Calculated properties

When an interstitial bromine atom in Ti6GaC [R-3] is calculated with r2SCAN, the volume that one added Br atom takes up is 23.3 Å³ and the change of the cell's net moment with one Br atom added is -4.15 μB.
When a neutral palladium vacancy defect in L21 ScPd2Ga is calculated with r2SCAN, the change of the net moment by a vacancy is 0.00 μB.
When YCuW2O8 [P2/c] is calculated with DD-r2SCANH with spin-orbit coupling, the theoretical band gap is 2.68 eV.
We ran r2SCAN on an interstitial nitrogen atom in MgPt5 [Cmmm] and found that its binding energy of one added N atom is -2.30 eV, its volume that one added N atom takes up is 12.6 Å³ and its change of the cell's net moment with one N atom added is 0.00 μB.
We ran r2SCAN on Fe2Be [I4/mcm] and found that its energy of formation is -0.06 eV/atom.
In the lab, TaON (C2/m) shows a smallest direct gap of 2.59 eV (powder, optical). We ran HSE06 on γ-tantalum oxynitride and found that its theoretical least direct gap is 3.64 eV.
We ran PBEsol on Sr2Ag6In [P-3m1] and found that its bulk modulus is 63 GPa.
We ran r2SCANh on TlCu16B15Se32 [I-4] and found that its energy of formation is -0.22 eV/atom.
We ran r2SCAN on Nb2IrAl3 [P63/mmc] and found that its elongation of the equilibrium shape is 1.24, its flatness of the equilibrium shape is 1, its mean surface energy of the equilibrium shape is 2.17 J/m², its formation energy of a 5 nm particle is -0.437 eV per atom and its sphericity of the equilibrium shape is 0.95.
When an isolated Ag impurity in Ta4Nb2C5 [C2/m] is calculated with r2SCAN, the heat of solution of Ag is 3.39 eV, the heat of solution of Ag at saturation is 3.39 eV and the change of volume by one atom of Ag is 4.9 Å³.
We ran r2SCAN on the (100) surface plane of La2O(CN2)2 [C2/c] and found that its ionization energy is 6.46 eV.
Measurements on Sr2GeSe4 (Ama2) find a band gap of 2.0 eV (optical). When gamma-Sr2GeSe4 (start: r²SCAN) is calculated with GW (G0W0 from r2SCAN), the theoretical band gap is 3.33 eV.
When the (0001) surface plane of BaThPd2P2 [P63/mmc] is calculated with r2SCAN (remark: on (0001), S next to Ba, H to P), the energy of H2S's fragments side by side in r2SCAN is -1.85 eV.
When the (01-12) surface plane of PtAu [R-3m] is calculated with RPBE, the adsorption energy of O by RPBE is 1.74 eV, the adsorption energy of OH by RPBE is 0.81 eV and the adsorption energy of O less that of OH by RPBE is 0.93 eV.
When Ba7Cu24MgO32 [Cm] is calculated with r2SCAN+U, the density is 5.42 g/cm³ and the energy above competing phases is 48 meV/atom.
When CaTi3O7 [Pnma] is calculated with HSE06, the energy of formation is -3.18 eV/atom.
When K2LiAlP2 [Ibam] is calculated with DD-r2SCANH, the theoretical band gap is 3.25 eV.
When Sr2ZnAsP [Cmc21] is calculated with r2SCAN+rVV10, the binding energy of a hydrogen-like acceptor is 29.9 meV, the orbital radius of a hydrogen-like acceptor is 14.1 Å, the binding energy of a hydrogen-like donor is 10.6 meV, the orbital radius of a hydrogen-like donor is 41.6 Å and the static permittivity that screens a point charge is 16.3.
When Na4Ti5O12 [C2/m] is calculated with r2SCAN, the energy of formation is -2.89 eV/atom.
We ran r2SCAN+rVV10, with faces that a learned potential relaxed and DFT didn't on Ga2Si2O7 [P21/c] and found that its formation energy of a 5 nm particle, from slabs that a learned potential relaxed and DFT didn't is -2.505 eV per atom.
We ran r2SCAN on Ni2Pt5Si [Pbam] and found that its density is 16.77 g/cm³, its energy above competing phases is 59 meV/atom, its cohesive energy is 5.61 eV/atom and its states at Fermi level is 0.45 per eV per atom.
When rock-salt dysprosium antimonide is calculated with r2SCAN, the bulk modulus is 66 GPa.
We ran r2SCAN+rVV10 on beta′-lithium zirconium phosphate and found that its bulk modulus is 69 GPa.
When Hg3BeSe4 [I-42m] is calculated with HSE06, the theoretical band gap is 0.76 eV.